Simulation summary

Within GGA-PBEsol, a neutral C vacancy in NbC in I4/mmm (under -0.8% of biaxial strain in the (001) plane, 32-atom cell, Nb-rich) is found to have a formation enthalpy of -1.05 eV.
Ga substituting for Al (site 6 of 7) in Al7As4Sb3 in R3m (1 in 21) was studied in RPBE, where its computed widest band gap in the vicinity of the Fermi level equals 0.533 eV and its computed HOMO-LUMO gap equals 0.533 eV. Measurements on Al7As4Sb3 (alloy, F-43m) find a band gap of 1.64 eV (film, photocurrent spectrum).
Within PBE+D3(BJ), Nb incorporated on the Mo sublattice (Nb_Mo) (site 2 of 2) in Mo3 S8 V1 in No. 44 (1 of 6 replaced) (remark: doubtful) is found to have an average DOS within approximately ±0.4 eV of the Fermi level of 0.318 states/eV per atom, a spin polarization around the Fermi energy of -4.90 % and a total magnetic moment per cell of 0.617 μB.
Within r2SCAN+rVV10, a (111)-oriented surface of Cu3 Ni1 in No. 221 (d_slab = 4.1 Å) is found to have a work function φ of 4.99 eV.
O8 Si1 Sn2 Ti1 in No. 156 was studied in GGA-PBEsol, where its ΔE_f equals -2.07 eV per atom.
A (11-20)-oriented surface of ordered In0.2Ga0.4Al0.4Sb in No. 160 (d_slab = 4.4 Å) was studied in DFT-LDA, where its ionization potential (IP) equals 5.10 eV.
Within GGA-PBE, a (010)-oriented surface of C6 Ta4 Ti1 W1 in No. 12 (d_slab = 9.4 Å) is found to have a surface energy per unit area of 3.27 J/m².
S incorporated on the N sublattice (SN) in ordered Ga0.25Al0.75N in No. 215 (1 of 16 replaced) was studied in GGA-PBEsol (remark: doubtful), where its total magnetic moment per cell equals 0.307 μB and its maximum spin magnetic moment on a single atom equals 0.002 μB.
A sheet of WSeTe in P63mc (1 layer) was studied in r²SCAN (remark: doubtful: it includes the strain energy of another functional's geometry), where its ΔE_f equals -0.30 eV per atom.
Hf3TiSi2C6 in P31m was studied in r²SCAN (remark: doubtful: it includes the strain energy of another functional's geometry), where its ΔE_f equals -0.35 eV per atom.
A (0001)-oriented surface of beta-silicon nitride (d_slab = 5.9 Å) was studied in PBE0@PBE, where its ionization potential (IP) equals 7.43 eV.
A (10-10)-oriented surface of N6 Nb1 Ta5 in No. 189 (d_slab = 13.5 Å) was studied in GGA-PBEsol, where its work function φ equals 4.67 eV.
A (100)-oriented surface of Ge2 Ir1 Ni3 Si2 in No. 107 (d_slab = 11.6 Å) was studied in r²SCAN, where its average DOS within approximately ±0.2 eV of the Fermi level equals 0.378 states/eV per atom.
A (100)-oriented surface of As2 Ga2 In1 P1 in No. 119 (d_slab = 4.0 Å) was studied in PBE+D3(BJ), where its EA equals 3.61 eV.
Within GGA-PBEsol, a (11-20) film of KBiS2 (about 10 Å thick, with Rb for the outermost K) is found to have an EA of 2.97 eV.
A neutral Nb vacancy in NbS2 in P63/mmc (24-atom cell) was studied in rev-vdW-DF2, where its average DOS within approximately ±0.4 eV of the Fermi level equals 0.612 states/eV per atom.
Neutral Ga on the P site (GaP) (next to 2 Al, 1 Ga and 1 In) in ordered In0.4Ga0.4Al0.2P in No. 8 (30-atom supercell, referenced to the pure elements) was studied in DFT-LDA (remark: doubtful: it includes the strain energy of another functional's geometry), where its formation enthalpy equals 2.83 eV.
Cl incorporated on the Se sublattice (ClSe) in SiSe2 (silicon diselenide) in No. 15 (1 of 24 replaced) was studied in DFT-LDA (remark: doubtful: it includes the strain energy of another functional's geometry), where its substitutional energy equals 0.57 eV.
Within GGA-PBEsol, a (11-20)-oriented surface of ordered CdS0.4Se0.2Te0.4 in No. 160 (d_slab = 6.5 Å) is found to have an average nearest-neighbor distance of 2.592 angstrom, a slab thickness d between the centres of the outermost atoms of 5.144 angstrom and a minimum interatomic distance of 2.457 angstrom.
A (010)-oriented surface of monoclinic tantalum ditelluride in No. 12 (d_slab = 3.6 Å) was studied in GGA-PBEsol (remark: doubtful), where its work function φ equals 4.71 eV.
Within r²SCAN, the (010) surface of marcasite-type FeP2 in Pnnm (8.5 Å film) (remark: doubtful) is found to have a work function φ of 5.32 eV.
ZrSnO4 in I41/amd was studied in GGA-PBE, where its static relative permittivity equals 31.9.
Within GGA-PBEsol, CsCl-type LiAg is found to have a bulk modulus of 50 GPa.
Within GGA-PBE, the (110) surface of CsCl-type CsH in Pm-3m (10.9 Å film) is found to have an EA of 0.79 eV.